Calculated properties

cubic Laves phase ZrW2 by DFT (r2SCAN) → mass density 13.71 g/cm^3, E_hull (compound itself excluded from the hull) -135 meV atom⁻¹, cohesive energy Ec 7.34 eV/atom, N(EF) 0.39 per eV per atom [observed: density = 14.31 g/cm³ (Cu2Mg type)]
BP, doped with 10^18.8 cm⁻³ Be, grown at 900 °C with anion share 0 by VASP (PBEsol with hybrid band edges) (remark: in holes, at the solubility limit) → base-10 logarithm of the doping limit per cm³ 18.09
Sr1 Zn1 (space group Pnma, no. 62) by DFT (r2SCAN) → atomic volume 31 A^3/atom
YOBr (space group R-3m) by DFT (r2SCAN) → electronic dielectric permittivity εel (r2SCAN meta-GGA) 3.59
4H-SiC, doped with 10^20.1 cm⁻³ Al, grown at 2200 °C with anion share 1 and 10^−1 bar of hydrogen, annealed at 1200 °C by HSE06 defect energies in mass action (remark: hydrogen from H2 or its compound with the anion, whichever gives it the lower chemical potential) → decimal logarithm of the hole number density per cubic centimetre 19.06, log10 of the solubility limit in cm⁻³ 20.30, chemical potential excess over saturation -0.189 eV
Ge: germanium with 4 O and 1 Sn added, and 1 Ge removed, structure 1e56e3 by our DFT code (PBEsol) → energy relative to the initial configuration -0.50 eV
Er1 Ru2 Zr1 (space group P4/mmm, no. 123) by DFT (r2SCAN) (remark: 4f levels left out) → theoretical bandgap energy 0.0 eV
La2 Li1 Te5 Th2 (space group R-3m, no. 166) by r2SCAN+rVV10 → theoretical bandgap energy 0.0 eV
Cs2 H6 Pt1 (space group Fm-3m, no. 225) by DFT (r2SCAN) → mass density 4.29 g/cm^3, E_hull (compound itself excluded from the hull) -97 meV atom⁻¹, cohesive energy Ec 2.82 eV/atom
Al4 Ho1 Pr1 (space group P6/mmm, no. 191) by DFT (r2SCAN) → E_hull (compound itself excluded from the hull) 28 meV atom⁻¹
TlAlSi2P4 (space group P-42m), (001) surface by r2SCAN+rVV10 → semi-local DFT ionization potential (IP) 3.98 eV, electron affinity χ from a semilocal functional 3.10 eV
Br2 Nb1 Se2 (space group P-1, no. 2) by r2SCAN+rVV10 → magnetic moment per atom 0.0 μB/atom
(021) Be1 Ir1 surface (space group Cmcm, no. 63) by DFT (PBE) → work function 4.6 eV
Ba3Y4O9 (space group R3) by DFT (r2SCAN) → heat of formation -3.5 eV/atom
ordered BSe0.5S0.5 (space group P3m1, no. 156) by optB88-vdW → theoretical min. direct gap 2.84 eV
FeAsO4 (iron(III) arsenate) (space group P-1, no. 2) by r2SCAN+U → heat of formation -1.5 eV/atom [observed: FeAsO4 (P21/c): formation enthalpy = -899 kJ/mol (298.15 K, calorimetry)]
PbFCl-type zirconium oxide sulfide by r2SCAN+D4 → heat of formation -2.8 eV/atom
Bi1 Li1 O2 (space group Ibam, no. 72) by r2SCAN+rVV10 → magnetic moment per atom 0.0 μB/atom
Ba2 Cu1 I1 O2 (space group I4/mmm, no. 139) by r2SCAN+rVV10 → atomic volume 23 A^3/atom [observed: Ba2 Cu1 I1 O2 (P21/m): volume = 28.10 Å³/atom (diffraction)]
2H-GaN (thickness 12 µm, doping 5e15 cm⁻³) by VASP (PBE) → VBD 1510 V, log10 of the tunneling current density at breakdown -2.51 A/cm², hole impact ionization threshold energy 3.05 eV
DyIr3B2 (space group P6/mmm) by DFT (r2SCAN) → mass density 15.79 g/cm^3, E_hull (compound itself excluded from the hull) 6 meV atom⁻¹, N(EF) 0.29 per eV per atom
B1 Ir2 Rh1 Sn1 (space group P4/mbm, no. 127) by DFT (r2SCAN) → magnetic moment per atom 0.0 μB/atom
(110) S4 Sr1 W1 surface (space group I-42m, no. 121) by HSE06, with the vacuum from r2SCAN+rVV10 → HSE06 ionisation potential (IP) for the lowest-energy facet 6.25 eV, electron affinity χ calculated with HSE06 4.69 eV
Ag2 F6 Zr1 (space group Pmn2_1, no. 31) by DFT (r2SCAN) → magnetic moment per atom 0.0 μB/atom
Cd1 Ni2 Tb2 (space group P4/mbm, no. 127) by DFT (r2SCAN) (remark: 4f moments left out) → magnetic moment per atom 0.0 μB/atom
Mg1 O9 Sr3 V2 (space group P-3m1, no. 164), compare: mixture by PBEsol against the same mixture → PBEsol decomposition energy ΔE_decomp (compound minus competing-phase mixture) 75 meV atom⁻¹
Se–Ga pair in 2 µm thick Si doped to 1.2 × 10¹⁵ cm⁻³ by drift-diffusion with capture rates from HSE06-corrected PBE levels and PBE couplings → common logarithm of the dark current -20.0 A/cm²
(111) Co1 V1 surface (space group P4/mmm, no. 123), spin-unpolarized by DFT (PBE) → surface formation energy 2.8 J m⁻²
Al1 As4 Si2 Tl1 (space group Ima2, no. 46) by HSE06+D3 → magnetic moment per atom 0.0 μB/atom
Ge with 10% Si, doped with 10^18.7 cm⁻³ Ga, grown at 900 °C by VASP (PBEsol) → decimal logarithm of the hole number density per cubic centimetre 19.00, log10 of the solubility limit in cm⁻³ 20.93, chemical potential excess over saturation -1.04 eV
La2W3O12 (lanthanum(III) tungstate) (space group C2/c, no. 15) by DFT (r2SCAN) → atomic volume 15 A^3/atom
TlGeON (space group Pca21) by HSE06+D3 → theoretical min. direct gap 3.62 eV, mass density 7.92 g/cm^3, E_hull (compound itself excluded from the hull) 67 meV atom⁻¹